Bi2RuFeO6 (R3) (-3% biaxial strain in the (11-20) plane, other dimensions held) was studied in GGA-PBE, where its net magnetic moment equals 0.38 μB per atom. Within GGA-PBEsol, Y₄PSe₃ (Pm3̄m) is found to have a formation energy of -1.85 eV per atom. Within GGA-PBE, In₃Ag₆Ni₂Sr (P6/mmm) is found to have a lattice constant a of 8.493 Å and a lattice constant c of 4.076 Å. hexagonal diamond silicon was studied in SevenNet-0 (machine-learned potential), where its lowest optical phonon at the zone centre (negative if imaginary) equals 145.6 cm⁻¹. Within LDA (VWN), GaMo₂C MAX phase (-2.4% (0001) biaxial strain) is found to have a density of states within about 0.2 eV of the Fermi level of 0.562 states/eV per atom. Al2GaP2As (P3m1) was studied in PBE0@PBE, where its calculated smallest direct gap equals 3.037 eV. Within GW (G₀W₀@PBE), ordered GaP₀.₂₅As₀.₇₅ (P3m1) is found to have a calculated band gap of 1.17 eV. Measurements on GaP0.25As0.75 (alloy, F-43m) find a band gap of 1.72 eV (film, photoluminescence). AlGa₃In₄N₈ (P4̄) (+1% (001) biaxial strain) was studied in GGA-PBEsol, where its hole mass (harmonic mean over directions) equals 0.205 m_e, its energy relative to the unstrained cell equals 1.408 meV/atom and its mean in-plane stress, positive in tension equals 1.779 GPa. Mo2Cr2CN3 (P-3m1) was studied in MACE-MPA-0 (machine-learned potential), where its bulk modulus equals 388 GPa. ordered RuGe₀.₅Si₀.₅ (P2₁) (using the Ni₂GeSi cell parameters) was studied in GGA-PBE, where its mean distance to the nearest neighbour equals 2.361 Å and its mean distance from the Ru site to its first shell of neighbours equals 2.642 Å. Within B3LYP, Sc₂AsPO₈ (I4̄m2) (+1.5% (001) biaxial strain) is found to have a calculated smallest direct gap of 6.458 eV. CdI2-type tin diselenide (-2% (0001) biaxial strain) was studied in GW (G₀W₀@PBE), where its calculated smallest direct gap equals 1.597 eV. In experiments on unstrained SnSe2 (CdI2 type (C6), P-3m1), the smallest direct gap is 1.62 eV (direct transition, optical absorption).